| Compound | Symmetry | System | Theory | Remark | Volume per atom [Å^3/atom] | experiment |
|---|---|---|---|---|---|---|
| Sn4AuPt2 | R-3m | - | OFR2 | - | 22 | - |
| PtTlPO6 | P312 | - | TM | - | 11 | - |
| Nb2Hf3C3N2 | I4/mmm | - | PBEsol | - | 11 | - |
| PbSiGe6 | I-4 | - | GFN1-xTB (tight binding) | - | 26 | - |
| ZnIrBa2Se6 | Fm-3m | - | SOGGA11 | - | 25 | - |
| Bi3S4 | C2/m | - | SCAN+rVV10 | - | 26 | - |
| ordered Cr4In0.5Ga0.5 | P4/m | - | PBEsol | - | 12 | - |
| Ir2Co3Si5 | C2/m | - | PBEsol | - | 12 | - |
| Sn4Pt | Ccce | -0.5% uniaxial strain along [100] | r2SCAN | - | 24 | unstrained Sn4Pt (Ccce): volume = 23.39 Å³/atom (diffraction) |
| In3BP4 | Amm2 | - | GFN1-xTB (tight binding) | - | 23 | - |
| Zn11Ca2Ba | Immm | - | r2SCAN | - | 19 | - |
| CdPb4Te5 | I4/mmm | - | r2SCAN | - | 34 | - |
| MnNi2Mg3 | P4/mmm | - | MACE-MPA-0 (machine-learned potential) | not the ground state | 15 | - |
| ZnSc2Sb4 | P-4m2 | - | r2SCAN | - | 24 | - |
| C5H10N2Se2 | C2/c | - | HSE06+D3 | - | 10 | - |
| CoFeNd2O6 | P4/mmm | - | PET-OMat-S (machine-learned potential) | - | 11 | - |